First-principles data

- ScTiN(130) surface [#65]: r²SCAN surface energy per unit area 1.76 J/m2
- MgZnSe₂ [#31]: an optimally tuned hybrid (PBE-based, with a spin-orbit correction) computed energy difference ΔEg between the smallest direct and fundamental band gaps using the optimally tuned (OT) hybrid 0.00 eV
- YPd₂Sn(110) surface [#225]: RPBE RPBE molecular adsorption energy of CO₂ -1.28 eV
- BaMg(PO₄)F [#14]: r²SCAN rigidity modulus 28 GPa, Young's modulus 72 GPa
- GaSiAs [#44]: r²SCAN rigidity modulus 54 GPa, Young's modulus 132 GPa
- Cs₆SbTe₅O₁₁F₇ [#2]: HSE computed band-gap energy 5.03 eV
- Hg₃Cd₈TcTe₈Se₄(110) surface [#8]: r²SCAN+rVV10 surface energy per unit area 0.33 J/m2
- pyrite-type SiO₂: r²SCAN Eb (hydrogenic donor) 31.19 meV, aB* of a hydrogen-like donor 16.0 Å, static relative permittivity εr screening a point charge 14.4
- PaPtAl [F-43m], (210) surface: r²SCAN surface energy per unit area 1.42 J/m2
- Bi₂O₃ [#1]: r²SCAN volume per atom 16.9 A^3/atom; vs expt.: Bi2O3 (P-421c): volume = 16.91 Å³/atom (diffraction)
- BiHf₄Zr₃O₁₆ [#1]: r²SCAN bulk modulus B 189 GPa
- Ru₃Zn [#11]: r²SCAN density 11.28 g/cm³, E_hull (compound itself excluded from the hull) 63 meV/atom, cohesive energy per atom 5.09 eV per atom, density of states at the Fermi energy 0.82 per eV per atom
- Ac₆NiI₁₀ [#2]: HSE computed direct band gap 0.49 eV
- cubic spinel Ge₃N₄: HSE computed band-gap energy 3.42 eV
- GeOF₂(100) surface [#62]: r²SCAN+rVV10 surface energy per unit area 0.12 J/m2
- LaBiMgGeO₆ [#146]: r²SCAN+U rigidity modulus 82 GPa, Young's modulus 207 GPa
- Ba₄Fe₃V(SO₄)₈ [#2]: r²SCAN+U volume per atom 13.7 A^3/atom
- Sc₂₃SnSe₂₄S₂₄ [#1]: HSE computed band-gap energy 0.87 eV
- Sr7Mg2Sb2Te6 [P-3m1], (10-11) surface: r²SCAN+rVV10 ionization energy 4.91 eV
- Ti2RuIr2Ge2 [I-42d]: a fit to the RPA's screening (on r²SCAN's bands) range-separation parameter μ 1.48 Å⁻¹
- TaTe₂ [#2]: r²SCAN+D4 net magnetization 0.00 μ_B/atom
- NaBiO₃ [#2]: r²SCAN+rVV10 net magnetization 0.00 μ_B/atom
- KSrCaYTe₄ [#160]: r²SCAN+rVV10 net magnetization 0.00 μ_B/atom
- CuHgZnAlTe₄ [#7]: HSE06 with spin-orbit coupling ΔEg (smallest vertical gap minus band gap, HSE06 with SOC) 0.00 eV, decrease in the HSE06 bandgap on including SOC 0.25 eV
- CsTlTe(101) surface [#62]: r²SCAN ionization energy 3.27 eV
- Li2C2 [Immm]: r²SCAN STH binding energy 0.43 eV, self-trapped hole (STH) level above Ev 1.08 eV
- K₄Li₃Tl₂Ga₃F₁₈ [#164]: DD-r²SCANH with spin-orbit coupling DD-r²SCANH Eg(min. direct) − Eg(fundamental) 0.04 eV
- Sc₃Hf₂Si₃ [#193]: r²SCAN volume per atom 19.2 A^3/atom
- GeTe [#166]: r²SCAN+rVV10 volume per atom 28.6 A^3/atom; vs expt.: GeTe (Fm-3m): volume = 27.16 Å³/atom (diffraction)
- MgHf₂N₃ [#62]: r²SCAN rigidity modulus 183 GPa, Young's modulus 439 GPa
- CoRuTe4 [P21/c], interstitial H: r²SCAN H–host binding energy for a single guest atom -0.62 eV, effective volume of one added hydrogen atom 6.8 Å3, total magnetic moment of the cell with one extra H atom relative to the pristine cell 0.98 Bohr magnetons
- SrZrTiTaN₄ [#160]: r²SCAN net magnetization 0.00 μ_B/atom